DFT results

When the indium arsenide InAs (P42/mnm, #136) is calculated with HSE06, the theoretical band gap is 0.5 eV. Experiment gives InAs (zincblende, F-43m) a band gap of 0.35 eV (300 K).
When N8 O2 Sc2 Zr7 (R-3m, #166) is calculated with r²SCAN, the energy of formation is -2.2 eV/atom.
When V5Se8 (P-1) is calculated with PBEsol, the volume is 18 Å³/atom.
We ran r2SCAN+rVV10 on Cs12HfSiTe2F16 (R-3m) and found that its energy of formation is -3.0 eV/atom.
We ran r²SCAN on the scandium rhenium ruthenium silicide ScReRu2Si4 (P-1, #2) and found that its volume is 15 Å³/atom.
When the tantalum niobium sulfide TaNb4S4 (I4/m, #87) is calculated with r²SCAN, the density is 7.27 g/cm³, the energy above competing phases is 35 meV/atom, the cohesive energy is 6.05 eV/atom and the states at Fermi level is 0.47 per eV per atom.
We ran a hybrid's calculation of manganese's light (HSE06 ΔSCF on r2SCAN+U's structure, scaled to measurement) on the thallium strontium cadmium fluoride Tl2SrCdF6 (Pmma, #51) and found that its energy of Mn²⁺'s emission is 2.16 eV.
We ran r²SCAN on a neutral missing zinc atom (v_Zn) in intermetallic Ta5PtZn2 (P-4m2, #115) and found that its change of the net moment by a vacancy is 0.00 μB.
When Mg1 P4 Si1 Tl2 (I-42m, #121) is calculated with r²SCAN, the bulk modulus is 65 GPa.
We ran r²SCAN on a (111)-oriented surface of palladium boride Pd3B2 (Ia-3, #206) (slab: large) and found that its adsorption energy of CO by r2SCAN is -1.16 eV.
When the (111) surface of CsCuTeS3 (P213) is calculated with r2SCAN+rVV10, the surface energy is 0.3 J/m2.
When a neutral O vacancy in Nd7ThRu8O24 (Pm) is calculated with r²SCAN (remark: 4f moments left out), the change of the net moment by a vacancy is 0.30 μB.
We ran r²SCAN on the barium gadolinium telluride Ba2Gd5Te7 (I4/mmm, #139) and found that its bulk modulus is 48 GPa.
We ran the study of a defect (r2SCAN, against HSE06's band edges) on interstitial H in Cu3Cd2Zn2Al3Te8Se2 (C2) and found that its defect's formation energy in mid-gap, under the growth that favours it is 1.71 eV.
We ran r2SCAN+rVV10 on B24 Cs1 N8 O8 Ti24 (P-6m2, #187) and found that its energy of formation is -1.7 eV/atom.
When intermetallic La2Ir (P42/mnm, #136) is calculated with r²SCAN, the net moment is 0.0 μB/atom.
When La1 O12 Rb1 Si2 Te2 (P312, #149) is calculated with r2SCAN+rVV10, the net moment is 0.0 μB/atom.
We ran r²SCAN on the (01-18) surface of ScZrCu2As3 (R3m) and found that its surface energy is 0.7 J/m2.
We ran r²SCAN on a (0001)-oriented surface of intermetallic LiSn3 (R-3m, #166) (remark: on (0001), N next to Li, H to Li and Sn) and found that its barrier to splitting gaseous NH3 in r2SCAN is 0.36 eV, its barrier to splitting adsorbed NH3 in r2SCAN is 1.12 eV, its transition-state energy for splitting NH3 in r2SCAN is 0.36 eV and its energy of NH3's fragments side by side in r2SCAN is -0.46 eV.
When wurtzite MgTe is calculated with HSE06, the net moment is 0.0 μB/atom.
When a (0001)-oriented surface of zirconium tantalum nitride Zr3Ta2N6 (R-3m, #166) is calculated with r²SCAN, the surface energy is 0.0 J/m2.
When a (100)-oriented surface of barium strontium lutetium hydride BaSrLuH7 (C2/c, #15) is calculated with r²SCAN, the surface energy is 0.4 J/m2.
We ran r²SCAN on intermetallic Yb6Cu22Zn (R3m, #160) and found that its shear modulus is 39 GPa and its Young's modulus is 104 GPa.
When the iron gallium oxide FeGa3O6 (Ia-3, #206) is calculated with a learned potential, on slabs that it relaxed and DFT didn't, the mean surface energy of the equilibrium shape, from slabs that a learned potential relaxed and DFT didn't is 1.07 J/m², the share of the equilibrium shape on its main form of face, from slabs that a learned potential relaxed and DFT didn't is 99 %, the flatness of the equilibrium shape, from slabs that a learned potential relaxed and DFT didn't is 1, the elongation of the equilibrium shape, from slabs that a learned potential relaxed and DFT didn't is 1 and the sphericity of the equilibrium shape, from slabs that a learned potential relaxed and DFT didn't is 0.85.
We ran r²SCAN on Ag1 Al2 Li1 O8 Zn4 (Pc, #7) and found that its shear modulus is 40 GPa and its Young's modulus is 109 GPa.
We ran PET-MAD, on structures that it relaxed and DFT didn't on a (001)-oriented surface of tantalum palladium telluride TaPd5Te2 (I4/mmm, #139) (remark: on (001), next to Te) and found that its barrier to splitting gaseous H2S by a learned potential, which relaxed the structures is 1.61 eV, its barrier to splitting adsorbed H2S by a learned potential, which relaxed the structures is 1.73 eV and its transition-state energy for splitting H2S by a learned potential, which relaxed the structures is 1.61 eV.
When chalcopyrite CuInSe2 (I-42d) is calculated with r²SCAN, the energy of the cheapest swap of two unlike atoms is 0.78 eV.
We ran r2SCAN+rVV10 on the (110) surface of CsAl2SbTe2 (P-4m2) and found that its surface energy is 0.5 J/m2.
We ran r²SCAN on a (10-10)-oriented surface of intermetallic MgRh2Ga (P63/mmc, #194) and found that its surface energy is 1.5 J/m2.
When the rhodium platinum antimonide RhPt3Sb4 (P-3m1, #164) is calculated with r²SCAN, the net moment is 0.0 μB/atom.
We ran r2SCAN+rVV10 on BeAl2SnAs4 (I-42m) and found that its net moment is 0.0 μB/atom.
When intermetallic Mg2MnNi2Cu (Cmcm, #63) is calculated with r²SCAN, the density is 5.65 g/cm³, the energy above competing phases is 23 meV/atom, the cohesive energy is 3.47 eV/atom and the states at Fermi level is 0.37 per eV per atom.